First-principles data

Crystal	Symmetry	System	Theory	Remark	Result	observed
In<sub>3</sub>NAsSb	P3m1	+1% uniaxial strain along [1-100]	r²SCAN	-	volume per atom 25.9 Å3/atom	-
HgPb2ZnTe4	C2/m	-	r²SCAN	without LO-TO splitting	maximum zone-center phonon frequency (no LO-TO splitting) 139 1/cm	-
SrMgCu<sub>2</sub>As<sub>2</sub>	P-3m1	-	PBEsol	-	bulk modulus K 71 GPa	-
Zr2Zn	C2/m	-	r²SCAN	-	density of states within about 0.4 eV of the Fermi energy 0.838 states/eV per atom; highest Gamma-point phonon wavenumber of the calculated cell 204.7 1/cm	-
CsNaPdH<sub>2</sub>	R3m	-	PBEsol	doubtful: the cell is unstable against strain in DFT	elastic constant C<sub>11</sub> 7.82 GPa; elastic constant C<sub>12</sub> 27.63 GPa; elastic constant C<sub>13</sub> 9.00 GPa; elastic constant C<sub>33</sub> 32.81 GPa; elastic constant C<sub>44</sub> 5.10 GPa	-
AgCu	P6<sub>3</sub>/mmc	-	PBEsol	-	heat of formation 0.39 eV atom⁻¹	-
HfTiOS	P63mc	-	MACE-MPA-0 (machine-learned potential)	doubtful: it relaxed to a cell whose proportions differ from the given one's by over 8%	heat of formation -1.87 eV atom⁻¹	-
GaS	R-3m	-	PBEsol on HSE06 bands with spin–orbit coupling	doubtful	basal-plane μ<sub>p</sub> at room temperature 20.72 cm2/V·s; hole mobility parallel to c at room temperature 161.8 cm2/V·s; hole mobility along the stress direction at room temperature 20.72 cm2/V·s; average hole mobility perpendicular to the stress at room temperature 91.28 cm2/V·s	GaS (P63/mmc): hole mobility 80 cm²/(V s), hole mobility 80 cm²/(V s) (295 K), hole mobility 5 cm²/(V s) (single crystal, 298 K, Hall mobility, p-type, under illumination, photo-Hall effect)
Mg<sub>2</sub>Al<sub>2</sub>S<sub>2</sub>Se<sub>3</sub>	P-3m1	-1.5% uniaxial strain along [1-100]	r²SCAN+D3(BJ)	-	lowest optical phonon frequency at Γ (imaginary shown as negative) 39.18 1/cm	-
BaCd2Ge2	I4/mmm	-	HSE06	-	density of states within about 0.2 eV of the Fermi energy 0.198 states/eV per atom	-
chalcopyrite CuGaTe<sub>2</sub>	I-42d	+2% uniaxial strain along [100]	PBEsol	-	computed E<sub>g</sub> (direct) 0.294 eV	unstrained CuGaTe2 (chalcopyrite, I-42d): band gap 1.23 eV
ZrTe2S6	C2/m	-	HSE06+D3(BJ)	-	computed E<sub>g</sub> (direct) 1.355 eV	-
Pt<sub>2</sub>RhZn	Pmm2	-	r²SCAN	-	intrinsic resistivity at 300 K 33.5 μΩ·cm	-
MgZn2Te3	P31m	-	HSE06	-	computed E<sub>g</sub> (direct) 2.236 eV	-
MoCu<sub>2</sub>Al	P4/mmm	-	LAK	-	density of states within about 0.2 eV of the Fermi energy 0.472 states/eV per atom; average electron speed at the Fermi level 3.785 10⁵ m/s	-
Sr<sub>2</sub>Ni<sub>3</sub>P<sub>4</sub>	P-4m2	on the lattice of Ca2Ni3P4	PBEsol	-	density of states within about 0.2 eV of the Fermi energy 0.448 states/eV per atom	-